formula; symmetry; case; observed; method; remark; result
Cu1 Se2 Y1; P3m1, #156; -; -; DD-r2SCANH with spin-orbit coupling; -; excess of the least direct gap over the band gap by DD-r2SCANH 0.58 eV
As1 H1 Mg1 Sr1; P3m1, #156; temperature: 600, doping: 20; -; scattering in proportion to the density of states in r2SCAN with spin-orbit coupling; -; "Seebeck coefficient with 10²⁰ electrons per cm³ at 600 K, with scattering in proportion to the density of states -174 μV/K; Seebeck coefficient with 10²⁰ holes per cm³ at 600 K, with scattering in proportion to the density of states 79 μV/K"
Ga1 Na1 S2; I4/mcm, #140; -; -; r2SCAN, of the electrons alone, at long wavelengths; -; "refractive index 2.200; birefringence 0.282"
Al2 Mg2 S1 Se4; P-3m1, #164; -; -; rev-vdW-DF2; -; net magnetic moment 0.00 μB/atom
MgThS3; Cmcm; -; -; PBEsol; -; computed band gap 1.01 eV
Ba2 Mg1 P2; Ibam, #72; -; -; r2SCAN+rVV10; -; formation energy -1.21 eV/atom
BaPd2Bi2; P4/nmm; -; -; r²SCAN; -; "root-mean-square Fermi velocity 4.93 10⁵ m/s; ratio of the middle to the lowest plasma frequency 2.6"
C1 Cl1 Y1; C2/m, #12; -; -; r2SCAN+rVV10, from the Fermi surface; -; mean plasma frequency 3.95 eV
B1 N2 Na1 Zn1; I-4m2, #119; -; -; a calculation of effective masses (r2SCAN on HSE06's structure, without spin-orbit coupling); -; "mean hole mass 0.93 mₑ; density-of-states mass of the electrons 0.40 mₑ; electron mass in the lightest direction 0.36 mₑ; electron mass in the heaviest direction 0.53 mₑ; electrons' distance to the next band at their edge 3.26 eV; density-of-states mass of the holes 2.67 mₑ"
ordered SnSe0.5S0.5; P21/m, #11; -; -; rev-vdW-DF2; -; computed band gap 0.63 eV
Ni1 Rb2 Te2; Immm, #71; -; -; r²SCAN; -; computed least direct gap 0.98 eV
Au1 La1 O3; Pnma, #62; -; -; r²SCAN; without LO-TO splitting; highest zone-center phonon frequency 615 cm-1
Al4 Li1 Ru3; Pmmm, #47; -; -; r²SCAN; -; phonon-limited resistivity at 300 K 13.9 μΩ cm
Cs2KBiCl6; Fm-3m; -; -; r2SCAN+rVV10; without LO-TO splitting; highest zone-center phonon frequency 288 cm-1
Ag1 Sc1 Se2; P-421m, #113; -; -; r²SCAN; -; formation energy -1.25 eV/atom
In2 S3; I41md, #109; -; In2 S3 (beta, tetragonal, I41/amd): band gap = 2.0 eV (single crystal, optical absorption); DD-r2SCANH with spin-orbit coupling; -; computed band gap 3.69 eV